First-principles data

The (100) surface plane of LaInO (space group P4/nmm, no. 129) (6.1 Å slab) was studied in HISS+SOC, where its calculated energy band gap equals 0.00 eV.
The (10-11) surface plane of Rh3Al4 (space group R-3m, no. 166) (10.7 Å slab) was studied in DFT-HSE06, where its calculated energy band gap equals 0.00 eV.
BaScCuSe3 (space group Cmcm, no. 63) was studied in DFT-r2SCAN, where its calculated energy band gap equals 0.88 eV.
Within HISS, europium hydride bromide (space group P4/nmm, no. 129) is found to have a calculated energy band gap of 2.84 eV.
The (010) surface plane of Zr2S3 (space group C2/m, no. 12) (5.4 Å slab) was studied in DFT-HSE06, where its calculated energy band gap equals 0.00 eV.
BaCdOS (space group P63mc, no. 186) was studied in DFT-HSE06, where its calculated energy band gap equals 3.04 eV.
Within DFT-r2SCAN, the (100) surface plane of InAlS2 (space group C2, no. 5) (15.0 Å slab) (remark: doubtful: this method may have relaxed the cell to another structure than the given one) is found to have a calculated energy band gap of 0.67 eV.
Within DFT-PBEsol, the (11-20) surface plane of FeCo4Ni3 (space group R3m, no. 160) (6.1 Å slab) is found to have a calculated energy band gap of 0.00 eV.
Within DFT-HSE06, Cd2OTe (space group I-42d) is found to have a calculated energy band gap of 0.46 eV.
Rb2NaRhCl6 (space group P-3m1) was studied in MS2, where its calculated energy band gap equals 2.63 eV.
Within DFT-HSE06, the (110) surface of Y4ScAg5 (space group P4/mmm) (7.4 Å film) is found to have a calculated energy band gap of 0.00 eV.
Within DFT-HSE06, the (010) surface plane of Hf2ZrCoCu2Al3 (space group Amm2, no. 38) (11.1 Å slab) is found to have a calculated energy band gap of 0.00 eV.
The (110) surface plane of Ba3Mg2 (space group P4/mmm, no. 123) (6.0 Å slab) was studied in DFT-PBEsol, where its calculated energy band gap equals 0.00 eV.
Sc5Ru4Ga (space group P4/mmm, no. 123) was studied in HISS, where its calculated energy band gap equals 0.00 eV.
Within DFT-HSE06, Ag2CdGeS4 (space group I-4, no. 82) is found to have a calculated energy band gap of 2.02 eV. Experiment gives Ag2CdGeS4 (Pna21) a band gap of 2.32 eV (UV/vis/NIR diffuse reflectance).
Within HSE12s, the (010) surface plane of Zr3Ti2N5 (space group Immm, no. 71) (4.4 Å slab) is found to have a calculated energy band gap of 0.00 eV.